Computed values

As measured, KMnP (P4/nmm) has a = 4.235, c = 7.617 Å (diffraction). According to PBEsol, KMnP in P4/nmm has a ρ of 2.674 g/cm^3, an average distance from each atom to its closest neighbor of 2.616 Å, a cell length a of 3.868 Å, a c-axis length of 10.38 Å and an average nearest-neighbor distance at the 4-coordinate P site of 2.308 Å. At the PBEsol level, orthorhombic Cd₄STe₃ in Pmm2, #25 shows a ρ of 5.677 g/cm^3, an average distance from each atom to its closest neighbor of 2.673 Å, a cell length a of 4.482 Å, a b lattice parameter of 8.982 Å, a c-axis length of 6.282 Å and an average nearest-neighbor distance at the 4-coordinate Cd site of 2.743 Å. At the r2SCAN level, orthorhombic TaTiO₄ in Pmmm, #47 shows a ρ of 7.191 g/cm^3, an average distance from each atom to its closest neighbor of 1.992 Å, a cell length a of 3.000 Å, a b lattice parameter of 6.701 Å, a c-axis length of 6.727 Å and an average nearest-neighbor distance at the 6-coordinate Ti site of 2.020 Å. At the rev-vdW-DF2 level, monoclinic PtWSe₄ in P2/m, #10 shows a ρ of 8.917 g/cm^3, an average distance from each atom to its closest neighbor of 2.542 Å, a cell length a of 5.555 Å, a b lattice parameter of 3.545 Å, a c-axis length of 6.574 Å and a ∠(a, c) of the conventional cell of 91.86 °.